Experimentally, InGaO3 (P63/mmc) has a volume of 11.42 Å³/atom (diffraction). Within PW91, InGaO<sub>3</sub> (space group R-3) is found to have a V/N of 11.6 Å³ per atom.
Experimentally, unstrained PdSe2 (Pbca) has a volume of 21.20 Å³/atom (diffraction). PdSe<sub>2</sub> (space group Pa-3) (-2.4% uniaxial strain along [110]) was studied in PET-OMAD-S (machine-learned potential), where its V/N equals 19.3 Å³ per atom.
Experiment gives Bi (R-3m) a volume of 35.38 Å³/atom (diffraction). Bi (space group Im-3m) was studied in GGA-PBE, where its V/N equals 31.5 Å³ per atom.
vacancy-ordered double perovskite Rb<sub>2</sub>SeBr<sub>6</sub> was studied in SevenNet-0 (machine-learned potential), where its V/N equals 35.7 Å³ per atom.
PtNi<sub>3</sub>Si<sub>4</sub> (space group Pm) (+1.2% biaxial strain in the (010) plane) was studied in GGA-PBE, where its V/N equals 13.2 Å³ per atom.
Within MACE-MPA-0 (machine-learned potential), TaNb<sub>2</sub>P<sub>3</sub> (space group Immm) is found to have a V/N of 15.1 Å³ per atom.
Experiment gives BaTiO3 (P4mm) a volume of 12.85 Å³/atom (diffraction). tetragonal BaTiO<sub>3</sub> (space group P4mm) was studied in RPBE, where its V/N equals 14.0 Å³ per atom.
Within GGA-PBEsol, MnCoS (space group F-43m) (at 3 GPa) is found to have a V/N of 12.5 Å³ per atom.